SiGe in C2/c | PBEsol | DOS near E_F (about ±0.4 eV): 0.188 states/eV per atom
body-centered cubic elemental tantalum, neutral interstitial tantalum (Ta_{i}), 32-atom simulation cell | PBEsol | DOS near E_F (about ±0.4 eV): 1.022 states/eV per atom
SnP2S6 in R3, sheet, N = 2 layers | optB88-vdW | calculated E_gap: 1.16 eV; vs experimental value: bulk SnP2S6 (layered rhombohedral R3): band gap = 2.3 eV (single crystal, UV-Vis-NIR transmission)
orthorhombic ruthenium diboride, carbon substitutional on boron (C_{B}), 1 out of 16 | r2SCAN | DOS near E_F (about ±0.4 eV): 0.269 states/eV per atom
MnFeP2Te6, sheet | PBEsol (remark: doubtful) | workfunction: 4.62 eV
WMoO6 in Pm | rVV10 (remark: doubtful) | conduction-band effective mass: 0.85 m₀
GaAl5N6, (10-10) film, ~9 Å slab cut parallel to {11-20} of the hexagonal parent structure, with Sc occupying the outermost Al sites | HSE06 | CBM depth below vacuum: 1.56 eV
MgZnO2 in Pmmn, (010) surface, 8.5 Å film | PBE+D3(BJ) | ionization potential: 5.16 eV
tetragonal barium metatitanate in P4mm, neutral oxygen vacancy (V_{O}) (next to 1 Ti), 30-atom simulation cell | PBEsol | maximum host-atom displacement: 0.322 Å
Ti2TaWCo8 in P3m1 | vdW-DF-C09 | calculated E_gap: 0.00 eV
HfCoNiSi2 in C2/m, aluminum substitutional on silicon (Al_{Si}) (next to 3 Co, 1 Ni and 1 Si), 1 out of 12 | optB86b-vdW | DOS near E_F (about ±0.4 eV): 0.629 states/eV per atom
TiIrBr6 in C2 | PBE+D3(BJ) | magnetic moment: 0.12 Bohr magnetons per atom
GaAlBi2 in P3m1 | SevenNet-l3i5 (machine-learned potential) | incompressibility: 39 GPa
Sn2Ge4Te3Se3 in Cm | r2SCAN | conduction-band effective mass: 0.14 m₀
Ta2O5 in Pmmn, (010) surface, 13.0 Å film | PBE | CBM depth below vacuum: 4.51 eV; vs experimental value: Ta2O5 (phase not stated): electron affinity = 3.3 eV
2H-tungsten(IV) selenide, chlorine substitutional on selenium (Cl_{Se}), 1 out of 16 | PBE (remark: doubtful: the cell may not be fully relaxed) | calculated maximum gap around the Fermi energy: 0.697 eV; vs experimental value: undoped WSe2 (layer-type, P63/mmc): band gap = 1.2 eV
HfSeTe in P3m1, sheet, 2 layers | LDA | cleavage energy: 0.25 J/m2
TaPbSe2 in P-6m2, (11-20) surface plane, 8.5 Å thin film | r2SCAN+rVV10 (remark: doubtful: it includes the strain energy of another functional's geometry) | specific surface energy: 1.08 J/m2
Ge7C in P3m1, neutral C vacancy, 32-atom cell, C-rich | LDA (remark: doubtful: it includes the strain energy of another functional's geometry) | E_form: -2.19 eV
yttrium nickel borocarbide (YNi2B2C) in I4/mmm, lanthanum substitutional on yttrium (La_{Y}), 1 out of 5 | PBEsol | unit-cell edge length a: 3.554 Å | lattice constant c: 10.19 Å | mean dopant–neighbour distance over the 4 closest atoms: 2.594 Å | relative change in volume per atom: 1.577 %
hafnium(IV) oxide (HfO2) in Pbca, (001) surface plane, 15.1 Å thin film | HSE06@PBE | CBM depth below vacuum: 3.36 eV; vs experimental value: HfO2 (phase not stated): electron affinity = 2.5 eV
1T-hafnium(IV) selenide in P-3m1, sheet, N = 3 layers | PBE+D3(BJ) | mean NN distance: 2.668 Å | separation of the outermost nuclei along the surface normal: 15.35 Å | mean interlayer spacing ⟨d⟩: 6.089 Å
ZrSi in P63/mmc | PET-OMAD-S (machine-learned potential) | average volume per atom: 19.9 Å³/atom; vs experimental value: ZrSi (Cmcm): volume = 17.49 Å³/atom (diffraction)
SrCa3Si8 in C222 | PET-OMAD-S (machine-learned potential) | incompressibility: 60 GPa